DFT results

We ran SCAN on CuIn₄AuSn₄ (C2, no. 5) (+1.5% biaxial strain in the (001) plane) (remark: doubtful: the k-mesh, or the interpolation on it, may be too coarse) and found that its D(E) averaged from about 0.2 eV below to about 0.2 eV above EF is 0.365 states/eV per atom.
We ran HSE06@PBE on ordered Cd₀.₂₅Zn₀.₇₅S (P3m1, no. 156) (+4.5% shear strain between [0001] and [11-20]) and found that its theoretical smallest direct gap is 2.480 eV. As measured, Cd0.25Zn0.75S (alloy, P63mc) has a band gap of 3.2 eV (film, optical absorption).
We ran GGA-PBEsol on LaY₃O₆ (Cm, no. 8) (+1.6% uniaxial strain along [001]) (remark: doubtful) and found that its conduction-band effective mass is 1.42 mₑ.
When Fe3Al (P63/mmc) (at 12 GPa) is calculated with GGA-PBEsol, the volume is 11.0 Å^3/atom.
When NiAl₄ (I4/mmm, no. 139) is calculated with MS2, the D(E) averaged from about 0.2 eV below to about 0.2 eV above EF is 0.343 states/eV per atom.
When Li2Sn2O5 (Ccc2) is calculated with GGA-PBEsol (remark: doubtful), the hole eff. mass (directional harmonic avg.) is 3.394 mₑ.
We ran GGA-PBEsol on NbCo (Pm-3m) and found that its net magnetization is 0.00 μ_B/atom.
When cubic ZrO₂ (Fm-3m, no. 225) is calculated with PBE+SOC, the volume is 11.2 Å^3/atom. When it is measured, the volume is 10.99 Å³/atom (diffraction).
When Ni₃GeSi₂ (P2₁/m, no. 11) (-1% biaxial strain in the (001) plane) is calculated with GGA-PBEsol, the lattice parameter a is 5.648 Å, the unit-cell edge length b is 3.116 Å, the lattice parameter c is 8.004 Å, the calculated density is 7.194 g/cc, the mean nearest-neighbour distance is 2.327 Å and the shortest bond length from Ge to its first coordination sphere is 2.333 Å.
When AlBNAs (P-6m2) is calculated with PBE+D3(BJ), the lowest ω_opt(Γ) (< 0 if imaginary) is -58.65 cm⁻¹.
We ran MACE-MPA-0 (machine-learned potential) on FeCoB₂ (Pmn2₁, no. 31) and found that its bulk modulus K is 261 GPa.
We ran DFT-LDA on cubic Laves phase HfMo₂ and found that its volume is 17.2 Å^3/atom. In experiments on it, the volume is 17.93 Å³/atom (diffraction).
We ran revTPSS on TiZr₂NbSi₈ (Pmm2, no. 25) and found that its D(E) averaged from about 0.4 eV below to about 0.4 eV above EF is 0.345 states/eV per atom.
When γ-TaNO is calculated with r²SCAN, the ΔEf is -2.16 eV/atom.
We ran GGA-PBE on Pb3Cu3Sb2WO14 (P321) (remark: doubtful) and found that its D(E) averaged from about 0.4 eV below to about 0.4 eV above EF is 0.409 states/eV per atom.
When Hg3Zn3SeTe5 (P3m1) is calculated with r²SCAN, the volume is 31.0 Å^3/atom.